Q: What does DFT-PBE give for the (110) Fe$_{2}$CoAu surface [Pmmm] (4.3 Å thin film)?
A: The work function Φ is 4.73 eV.

Q: What does DFT (r2SCAN) give for the (11-20) Y$_{2}$Sc$_{2}$Si$_{3}$ surface [P-6m2] (7.1 Å thin film)?
A: The work function Φ is 3.71 eV.

Q: What does DFT-PBE give for the (100) LaPd$_{2}$Si$_{2}$ surface [I4/mmm] (4.3 Å thin film)?
A: The work function Φ is 3.94 eV.

Task: estimate the DFT (r2SCAN) result for the (11-20) WTiC$_{2}$ surface [P-6m2] (5.4 Å thin film).
Answer: work function Φ 4.31 eV

Task: estimate the DFT-PBEsol result for the (110) rock-salt indium nitride surface [Fm-3m] (8.2 Å thin film).
Answer: work function Φ 4.49 eV

Q: What does revPBE give for the (010) surface of Ni2GeSi [Pmc21] (16.9 Å film)?
A: The work function Φ is 3.99 eV.

Task: estimate the DFT (r2SCAN) result for the (001) facet of tantalum diarsenide (TaAs$_{2}$) [C2/m] (20.2 Å thin film).
Answer: work function Φ 5.07 eV

Task: estimate the DFT-PBEsol result for the (11-20) RhCo surface [P-6m2] (6.5 Å thin film).
Answer: work function Φ 4.53 eV

Q: What does DFT (LDA) give for a film, in (110) orientation, of tantalum (Ta) (film thickness ~14 Å)?
A: The work function Φ is 4.99 eV.

Q: What does DFT-PBE give for the (101) ZnZr$_{2}$ surface [I4/mmm] (6.3 Å thin film)?
A: The work function Φ is 3.48 eV.

Q: What does DFT (r2SCAN) give for the (001) PdNiSi$_{2}$ surface [P2$_{1}$/m] (5.9 Å thin film)?
A: The work function Φ is 4.64 eV.

Task: estimate the DFT-PBE result for the (100) HfPtGe$_{2}$ surface [Pmn2$_{1}$] (5.7 Å thin film).
Answer: work function Φ 4.35 eV

Q: What does vdW-DF-C09 give for the (010) Zr$_{2}$NiZnAl$_{2}$ surface [C2/m] (5.7 Å thin film)?
A: The work function Φ is 3.87 eV.

Task: estimate the DFT-PBE result for the (010) CoNiGeSi surface [Pmn2$_{1}$] (10.6 Å thin film).
Answer: work function Φ 4.70 eV

Q: What does DFT-PBEsol give for In substituting for W in a sheet of WTe2 (25% In)?
A: The work function Φ is 4.60 eV.

Q: What does DFT (LDA) give for a film, in (010) orientation, of titanium disilicide (TiSi$_{2}$) (thickness ≈ 8 Å, Al substituted for the outermost Si)?
A: The work function Φ is 4.54 eV.

Q: What does DFT-PBEsol give for the (100) TaVP$_{2}$ surface [Imm2] (6.4 Å thin film)?
A: The work function Φ is 4.83 eV.

Q: What does DFT (r2SCAN) give for the (100) RuNiSi$_{2}$ surface [P2$_{1}$] (9.1 Å thin film)?
A: The work function Φ is 4.50 eV.

Task: estimate the DFT-PBE result for the (0001) β-molybdenum disilicide surface [P6$_{2}$22] (6.6 Å thin film).
Answer: work function Φ 4.16 eV
As measured, MoSi2 (I4/mmm) has a work function of 4.5 eV (approximate mid-value of reported values).

Q: What does r2SCAN+rVV10 give for the (11-20) TiMoN$_{2}$ surface [P-6m2] (4.3 Å thin film)?
A: The work function Φ is 3.93 eV.

Task: estimate the r2SCAN+rVV10 result for an Al-for-Ge substitution in a sheet of germanium monosulfide (GeS) (substitution level 1/16).
Answer: work function Φ 3.75 eV

Task: estimate the DFT-PBE result for the (110) facet of niobium (Nb) (11.7 Å thin film).
Answer: work function Φ 4.55 eV
When the (110) surface of Nb (Im-3m) is measured, the work function is 4.63 eV ((110) face).

Task: estimate the vdW-DF2 result for a neutral Ge-on-Se antisite (site 4 of 4) in a sheet of GeSb2Se4 (28-atom cell) (remark: doubtful).
Answer: work function Φ 5.19 eV

Task: estimate the DFT (LDA) result for the (110) surface of CoAl7 [P2/m] (7.2 Å film).
Answer: work function Φ 4.12 eV

Q: What does DFT (LDA) give for the (100) TiSiGe surface [C2/m] (13.7 Å thin film)?
A: The work function Φ is 4.36 eV.

Q: What does DFT (LDA) give for a 2D slab of SnGeSe$_{4}$ [P2/m] (4L) (remark: doubtful)?
A: The work function Φ is 5.85 eV.

Q: What does DFT-PBEsol give for the (11-20) surface of Ge3C [P-6m2] (5.4 Å film)?
A: The work function Φ is 4.62 eV.

Q: What does DFT-PBE give for the (010) facet of rhodium silicide (RhSi) [P2$_{1}$/c] (4.6 Å thin film)?
A: The work function Φ is 4.97 eV.

Task: estimate the DFT-PBEsol result for the (010) surface of orthorhombic NiGe [Pnma] (3.4 Å film).
Answer: work function Φ 4.89 eV

Q: What does DFT-PBEsol give for the (100) TiCd surface [P4/nmm] (7.2 Å thin film)?
A: The work function Φ is 3.76 eV.

Q: What does DFT-PBEsol give for the (100) BaCoNiAs$_{2}$ surface [I-4m2] (8.1 Å thin film) (remark: doubtful)?
A: The work function Φ is 3.40 eV.

Task: estimate the DFT-PBEsol result for the (100) RuCoGeSi surface [P2$_{1}$] (4.6 Å thin film).
Answer: work function Φ 4.58 eV